At the PET-MAD-S 1.6 (machine-learned potential) level, Rb₂PtF₅ (P4/mmm, #123) shows a softest optical mode frequency at q = 0 (negative if unstable) of 54.20 cm^-1.
Experimentally, FePt (P4/mmm) has a volume of 13.80 Å³/atom (diffraction). At the LDA level, FePt (R3̄m, #166) shows a cell volume per atom of 13.1 Å^3/atom.
At the r2SCAN level, CaSb2O4 (I4/mmm) (remark: doubtful: two programs disagree under PBEsol) shows a heat of formation of -1.81 eV/atom.
At the rev-vdW-DF2 level, C₄Br₂F₆Te (C2/c, #15) (at 6 GPa) shows an electron band mass of 2.80 m0.
According to PBEsol+DMFT, MnCr₄Al (F4̄3m, #216) (on the lattice of WCr4Al) has a largest paramagnetic-state d-shell local moment at long times of 1.910 μ_B, a largest unscreened (instantaneous) d-shell local moment of 2.740 μ_B and a quasiparticle mass renormalisation of 2.522.
According to SevenNet-l3i5 (machine-learned potential), Co2PtNi (Amm2) (-3% biaxial strain in the (100) plane) has a cell volume per atom of 11.7 Å^3/atom.
When FeWO4 (P2/c) is measured, the volume is 11.66 Å³/atom (diffraction). At the CHGNet 0.3.0 (machine-learned potential) level, ferberite (FeWO4) (P2/c) shows a cell volume per atom of 11.9 Å^3/atom.
At the LDA level, Cs₂K₂HgSb₂ (R3̄m, #166) shows a direction-averaged hole mass m_h (harmonic mean) of 1.001 m0, a Hill-averaged shear modulus G_H of 4.96 GPa, a Young's modulus (Voigt–Reuss–Hill average) of 13.52 GPa, an elastic stiffness coefficient c11 of 22.99 GPa and an elastic stiffness coefficient c12 of 10.13 GPa.
According to HSE06, Ca₂Ru₃O₈ (C2/m, #12) (remark: doubtful: the cell isn't fully relaxed) has a cell volume per atom of 12.2 Å^3/atom.
According to SevenNet-l3i5 (machine-learned potential), PuZn₂ (P6/mmm, #191) (remark: doubtful: it relaxed to a cell whose proportions differ from the given one's by over 8%) has a bulk modulus B of 96 GPa.
At the r2SCAN level, ordered Mg₀.₅Zn₀.₅S₀.₅Se₀.₅ (Pm, #6) (+0.8% biaxial strain in the (001) plane) shows a computed direct band gap of 2.619 eV.
At the HSE06 level, ordered BaCaHgAs₀.₅P₀.₅Bi (Cm, #8) shows a computed electronic band gap of 0.28 eV.